DFT results

Crystal; Space group; System; Method; Result; experiment
LaRu3Si2; P6/mmm; -; GGA-PBE; volume 17.0 A^3/atom; LaRu3Si2 (P63/m): volume = 16.55 Å³/atom (diffraction)
K3Bi; P6_3/mmc; -; LDA; "crystal density 3.298 g/cm3; ⟨dNN⟩ 3.490 Å; unit cell dimension a 5.982 Å; c lattice constant 10.60 Å; average distance from the Bi site to its 5 nearest neighbors 3.483 Å"; density = 2.98 g/cm³ (hexagonal, calculated density), a = 6.18, c = 10.93 Å (Na3As type)
HfSnO4; P2_1/c; -; HSE06@PBE; theoretical bandgap energy 4.36 eV; -
Hf3TiC4; Pmmm; +2% biaxial strain in the (001) plane; GGA-PBEsol; "unit cell dimension a 3.274 Å; unit-cell parameter b 4.632 Å; c lattice constant 6.351 Å; crystal density 10.89 g/cm3; ⟨dNN⟩ 2.268 Å; shortest C–neighbor distance in the first coordination shell 2.244 Å"; -
Si2CGe; Pmn21; -; GFN1-xTB (tight binding); volume 16.2 A^3/atom; -
Li2InPb; Fm-3m; -; GGA-PBEsol; "isotropic shear modulus μ (Hill approximation) 18.02 GPa; aggregate Young's modulus Y (VRH) 46.76 GPa; elastic stiffness coefficient c11 48.65 GPa; elastic stiffness coefficient c12 33.34 GPa; elastic stiffness coefficient c44 31.58 GPa; VRH Poisson's ratio 0.297"; -
ordered Zr0.25Ti0.75O2; C222; (010)-plane biaxial strain: +2.4%; r²SCAN; theoretical bandgap energy 2.45 eV; -
BaSrRu2O6; Amm2; (100)-plane biaxial strain: +0.75%; GGA-PBE; "mean density of states in a window of roughly ±0.2 eV centred on EF 0.571 states/eV per atom; spin polarization P close to the Fermi level -6.51 %; largest single-site spin moment (m_max) 0.333 μB; elastic strain energy 1.107 meV per atom; average in-plane normal stress (+ tensile, − compressive) 2.045 GPa"; -